Simulation summary

Y3RuBi (space group P21/m) by r2SCAN+rVV10 => mean atoms-in-molecules (AIM) basin volume for Y 19.5 Å3, mean atoms-in-molecules (AIM) basin volume for Ru 30.1 Å3, mean atoms-in-molecules (AIM) basin volume for Bi 47.0 Å3
PtVO4 (space group #109) by HSE06 hybrid DFT => maximum absolute local magnetic moment on V (atomic-sphere integration) 0.84 μ_B
triuranium octaoxide (U3O8) (space group #63) by HSE06 hybrid DFT => calculated Eg 2.97 eV [observed: U3O8 (Amm2): band gap = 1.89 eV (film, UV-vis spectroscopy)]
Sc3Cu2In4 (space group #12) by r2SCAN meta-GGA => ρ × λ (worst axis) 18.1 ×10⁻¹⁶ Ω m², transport spin polarization Pt -20 %